Calculated properties

compound; space group; case; measured; theory; remark; result
alpha-Bi (0001); -; 19.2 Å film; Bi (A7, R-3m): work function 4.36 eV (photoelectric); PBE; -; E_vac − EF 3.91 eV
BiSbAsPO10; P1; -; -; PBEsol; -; volume 14.0 Å^3/atom
InScSe3 (11-20); P63/mmc, hexagonal; 8.6 Å film; -; PBEsol; -; VBM depth below vacuum 5.26 eV
In2CS; R3m, rhombohedral; Si(In) (4-fold site), 1 in 26; -; r2SCAN; -; "calculated max. energy gap near EF 0.327 eV; calculated HOMO-LUMO gap 0.000 eV"
PtS2; P-3m1; sheet, 2 layers; -; HSE06; -; electron affinity (EA) 4.59 eV
C54 TiSi2 (001); -; 10.7 Å film; TiSi2 (Fddd): work function 4.53 eV (photoemission in ultrahigh vacuum); PBE; -; E_vac − EF 3.68 eV
SnPtSSe3; Pm, monoclinic; 2D form, 1 layer; -; PBEsol; -; electron effective mass 0.49 mₑ
TaSe2; P63/mmc, hexagonal; As(Se), 1 in 16; -; PBE+D3(BJ); -; energy of substitution 1.66 eV
TiNbAlC; P-3m1; -; -; PBEsol; -; density of electronic states g(E) within roughly 0.4 eV on either side of the Fermi level 0.340 states/eV per atom
ordered SnS1.5Se0.5; P21/m, monoclinic; 2D form, 2 layers; -; r2SCAN+D3(BJ); -; energy of cleavage 0.29 J/m2
Ga3NP2; P3m1, trigonal; C(N), 1 in 4; -; PBEsol; -; calculated HOMO-LUMO gap 0.000 eV
Pt3Ge2; Cmcm, orthorhombic; -; Pt3Ge2 (Pnma): volume 15.83 Å³/atom (diffraction); MACE-MPA-0 (machine-learned potential); -; volume 16.4 Å^3/atom
SnSb2Se2Te2; R3m, rhombohedral; 2D form, 1 layer; -; r2SCAN+rVV10; doubtful: it includes the strain energy of another functional's geometry; formation energy per atom -0.19 eV/atom
MgAg3; -; (100)-oriented slab, about 8 Å thick, with Cd for the outermost Mg; -; PBEsol; -; E_vac − EF 4.32 eV
C15 TaCr2; -; Ti(Ta), 12.5% Ti; -; PBE; -; "lattice constant a 6.919 Å; mean dopant–neighbour distance over the 16 closest atoms 2.890 Å; relative variation of the volume per atom -0.432 %"
Au4PbSiP4; Amm2, orthorhombic; -; -; PBE; -; formation energy per atom -0.02 eV/atom